DFT results

| Formula | Symmetry | System | measured | Functional | Volume [Å³/atom] |
|---|---|---|---|---|---|
| MgAu2 | Fd-3m | - | - | PW91 | 19.9 |
| HfNbC2 | P-3m1 | - | - | PBEsol | 12.2 |
| cubic SrCa3F8 | Pm-3m | - | - | PET-OMAD-S (machine-learned potential) | 13.9 |
| AuCu3-type YIn3 | Pm-3m | -4.5% biaxial strain in the (001) plane | unstrained YIn3 (Pm-3m): volume 24.33 Å³/atom (diffraction) | PBEsol | 22.5 |
| CuAu-ordered AlGaAs2 | - | - | - | PET-OMAD-S (machine-learned potential) | 22.8 |
| cubic Na2O | Fm-3m | - | volume 14.25 Å³/atom (diffraction) | r2SCAN+rVV10 | 13.6 |
| trigonal ScAgSe2 | P-3m1 | - | - | AM05 | 20.9 |
| brucite-type H2CdO2 | - | biaxially strained by +2% in the (0001) plane | unstrained H2CdO2 (Cm): volume 9.85 Å³/atom (diffraction) | PBE+D3(BJ) | 10.2 |
| rocksalt ScN | - | biaxially strained by +0.75% in the (001) plane | unstrained ScN (Fm-3m): volume 11.46 Å³/atom (diffraction) | r2SCAN | 11.5 |
| elpasolite Cs2NaYCl6 | - | - | volume 30.97 Å³/atom (diffraction) | PBEsol | 30.3 |
| cubic Ba2AlTaO6 | Fm-3m | - | - | PBEsol | 12.5 |
| tetragonal Al2ScInN4 | P4mm | - | - | PBEsol | 10.3 |
| tetragonal GaAlN2 | P4/mmm | -1% [001] uniaxial strain | - | PBEsol | 8.8 |
| cubic LuZnSn | F-43m | - | - | PBEsol | 22.2 |
| orthorhombic Si2CSn | Fmm2 | - | - | rev-vdW-DF2 | 19.1 |
| 3C-SiC | F-43m | +2% [110] uniaxial strain | unstrained SiC (F-43m): volume 10.35 Å³/atom (diffraction) | PBE+D3(BJ) | 10.4 |